Q: What does r2SCAN+rVV10 give for Ag [P4132]?
A: The net magnetic moment μ is 0.0 μB per atom.

Q: What does r2SCAN+rVV10 give for SrTeSe3 [P212121]?
A: The acceptor ionisation energy in the hydrogen-like model is 11.2 meV, the effective Bohr radius of a hydrogenic acceptor is 23.5 Å and the ε_static (point-charge screening) is 27.3.

Q: What does r2SCAN meta-GGA give for WSi2P4 [P63/mmc]?
A: The cell volume per atom is 19 Å³ per atom.

Task: estimate the r2SCAN+U result for AlBe3CuO5 [R-3m].
Answer: E_form -2.8 eV atom⁻¹

Task: estimate the r2SCAN+rVV10 result for Nd3AsSe3 [P213].
Answer: bulk modulus B_0 76 GPa

Q: What does r2SCAN+rVV10 give for Ta3Zn4Sr8SbO20F4(100) [P1]?
A: The specific surface energy is 1.2 J m-2.

Task: estimate the HSE06 hybrid DFT result for Cs3LuH6 [P-1].
Answer: theoretical band-gap energy 3.7 eV

Task: estimate the HSE06 hybrid DFT result for SnIr2Ti2S [I-42d].
Answer: theoretical band-gap energy 1.0 eV

Task: estimate the r2SCAN meta-GGA result for TiHfN [Pmn21].
Answer: cell volume per atom 14 Å³ per atom

Task: estimate the r2SCAN+rVV10 result for a neutral Se vacancy in Ge4SeS3 [P-1].
Answer: M_tot(with vacancy) − M_tot(pristine) 0.00 μ_B

Q: What does r2SCAN meta-GGA give for AuLaN2 [P2/m]?
A: The cell volume per atom is 17 Å³ per atom.

Task: estimate the HSE06 hybrid DFT result for GaAl4As3P2 [Cmc21].
Answer: theoretical band-gap energy 2.3 eV

Task: estimate the r2SCAN meta-GGA result for Ni2In2O7 [P-1].
Answer: mass per unit volume 5.32 g/cm3, E_hull (compound itself excluded from the hull) 312 meV/atom and E_coh 4.14 eV atom⁻¹

Task: estimate the r2SCAN meta-GGA result for Si4O7Te [Cmc21].
Answer: net magnetic moment μ 0.0 μB per atom

Task: estimate the r2SCAN meta-GGA result for W2Ta5CsSi14N28 [Pm].
Answer: E_form -1.2 eV atom⁻¹

Q: What does r2SCAN meta-GGA give for SnS [R3]?
A: The high-frequency dielectric constant ε_∞ (r2SCAN) is 9.88.
Experimentally, SnS (Pnma) has an electronic permittivity of 14 (single crystal, along c, 300 K, oscillator fit to polarised far-infrared reflectivity).